Simulation summary

Ba2TiMnSe6 (P-3m1) by DFT (r2SCAN) (remark: not the ground state) → density of states within about 0.2 eV of the Fermi level 0.273 states/eV per atom, spin polarisation near the Fermi level 3.27 %, largest spin moment on one atom 3.082 μB
Ti2W2CN (I-4m2, no. 119), (100) slab, 8.4 Å film by DFT (PBEsol) → density of states within about 0.2 eV of the Fermi level 0.781 states/eV per atom
NbMo intermetallic, film, in (110) orientation,, about 9 Å thick, with W for the outermost Nb by BEEF-vdW (remark: doubtful) → density of states within about 0.2 eV of the Fermi level 0.681 states/eV per atom
HfGeTe (P4/nmm), (100) surface, 5.8 Å film by DFT (PBEsol) → density of states within about 0.2 eV of the Fermi level 0.758 states/eV per atom
cobalt gallium germanide (CoGaGe) (F-43m, no. 216), (110) slab, 9.8 Å film by DFT (LDA) → density of states within about 0.2 eV of the Fermi level 0.693 states/eV per atom
W6Ag (C2/m), (100) surface, 9.4 Å film by hybrid DFT (HSE06) → density of states within about 0.2 eV of the Fermi level 0.578 states/eV per atom
PtNiZn3 (C2/c), (010) surface, 13.6 Å film by DFT (PBEsol) → density of states within about 0.2 eV of the Fermi level 0.314 states/eV per atom
CoNiCu2 intermetallic (R3m, no. 160), (11-20) slab, 6.2 Å film by HISS → density of states within about 0.2 eV of the Fermi level 0.233 states/eV per atom, spin polarisation near the Fermi level 0.26 %, largest spin moment on one atom 2.197 μB
Ir5Rh4 intermetallic (I4/mmm, no. 139), (001) slab, 7.6 Å film by vdW-DF → density of states within about 0.2 eV of the Fermi level 1.604 states/eV per atom
MnAu2Sn6 intermetallic (Immm, no. 71) by DFT (r2SCAN) → density of states within about 0.2 eV of the Fermi level 0.385 states/eV per atom, spin polarisation near the Fermi level 7.51 %, largest spin moment on one atom 3.849 μB
niobium vanadium carbide (Nb4VC5) (C2/m, no. 12), (110) slab, 8.8 Å film by DFT (r2SCAN) → density of states within about 0.2 eV of the Fermi level 0.407 states/eV per atom
MgIrRhAl (F-43m), (110) surface, 4.3 Å film by DFT (LDA) → density of states within about 0.2 eV of the Fermi level 1.118 states/eV per atom
Y2InP (R-3m) by r²SCAN+SOC → density of states within about 0.2 eV of the Fermi level 0.428 states/eV per atom, mean Fermi velocity 5.571 10⁵ m/s
ScTa4Fe5 intermetallic (P4/mmm, no. 123), (110) slab, 6.4 Å film by DFT (r2SCAN) → density of states within about 0.2 eV of the Fermi level 0.872 states/eV per atom, spin polarisation near the Fermi level -15.78 %, largest spin moment on one atom 2.378 μB
titanium rhodium arsenide (TiRhAs) (P-62m, no. 189), (10-10) slab, 16.7 Å film by DFT (r2SCAN) → density of states within about 0.2 eV of the Fermi level 0.668 states/eV per atom
AuAgIn intermetallic (I4mm, no. 107), (110) slab, 10.1 Å film by MVS → density of states within about 0.2 eV of the Fermi level 0.285 states/eV per atom
Ti3WIr2 intermetallic, film, in (110) orientation,, about 9 Å thick ({110} on the underlying cubic axes), with Co for the outermost Ir by DFT (PBEsol) → density of states within about 0.2 eV of the Fermi level 1.027 states/eV per atom
Ti7Cr6 intermetallic (R-3m, no. 166), (10-11) slab, 8.2 Å film by DFT (PBEsol) → density of states within about 0.2 eV of the Fermi level 1.276 states/eV per atom
CaCuAl intermetallic (Pnma, no. 62), (100) slab, 7.0 Å film by DFT (PBEsol) (remark: doubtful) → density of states within about 0.2 eV of the Fermi level 0.480 states/eV per atom
calcium gallium germanide (Ca3Ga2Ge4) (C2/m, no. 12) by hybrid DFT (HSE06) → density of states within about 0.2 eV of the Fermi level 0.072 states/eV per atom
FeCo5Ga4 intermetallic (P4/mmm, no. 123), (110) slab, 4.0 Å film by DFT (r2SCAN) → density of states within about 0.2 eV of the Fermi level 0.556 states/eV per atom, spin polarisation near the Fermi level -53.13 %, largest spin moment on one atom 3.088 μB
CaCoSi (P4/nmm), (100) surface, 17.4 Å film by DFT (LDA) → density of states within about 0.2 eV of the Fermi level 0.713 states/eV per atom
Rh2CoSb (I4/mmm) by rVV10 → density of states within about 0.2 eV of the Fermi level 0.409 states/eV per atom, mean Fermi velocity 4.683 10⁵ m/s, spin polarisation near the Fermi level -3.32 %, largest spin moment on one atom 1.603 μB [observed: ordered moment = 2.24 μB (tetragonal D022 Heusler, single crystal, for Co, 10 K, single-crystal neutron diffraction)]
NaCl-type neptunium arsenide, (001) slab, 11.4 Å film by DFT (PBEsol) → density of states within about 0.2 eV of the Fermi level 3.706 states/eV per atom, spin polarisation near the Fermi level 93.12 %, largest spin moment on one atom 3.397 μB
AuSn4 intermetallic (I4_1/a, no. 88), (110) slab, 6.6 Å film by DFT (LDA) → density of states within about 0.2 eV of the Fermi level 0.462 states/eV per atom
tin germanide (SnGe3) (R-3, no. 148) by MS-B86bl → density of states within about 0.2 eV of the Fermi level 0.218 states/eV per atom
NiAuSn6 intermetallic (R-3, no. 148), (10-10) slab, 3.7 Å film by DFT (PBEsol) (remark: doubtful) → density of states within about 0.2 eV of the Fermi level 0.409 states/eV per atom
MnP-type iron arsenide, (001) slab, 11.8 Å film by BEEF-vdW (remark: not the ground state) → density of states within about 0.2 eV of the Fermi level 1.016 states/eV per atom, spin polarisation near the Fermi level -48.70 %, largest spin moment on one atom 1.668 μB
TaIr intermetallic (Pmma, no. 51), (100) slab, 6.9 Å film by DFT (PBEsol) → density of states within about 0.2 eV of the Fermi level 1.189 states/eV per atom
magnesium yttrium arsenide (Mg2YAs2) (P-3m1, no. 164), (11-20) slab, 10.7 Å film by optB88-vdW → density of states within about 0.2 eV of the Fermi level 0.455 states/eV per atom
lanthanum nickel copper germanide (La2NiCuGe2) (P-6m2, no. 187) by DFT (PBEsol) → density of states within about 0.2 eV of the Fermi level 0.656 states/eV per atom, shear modulus (Hill average) 37.22 GPa, Young's modulus (Hill average) 98.13 GPa, elastic constant C11 147.6 GPa, elastic constant C12 81.90 GPa, elastic constant C13 61.26 GPa
CaPdMnGe2 (I-4m2), (100) surface, 4.1 Å film by MS0 → density of states within about 0.2 eV of the Fermi level 0.495 states/eV per atom, largest spin moment on one atom 4.150 μB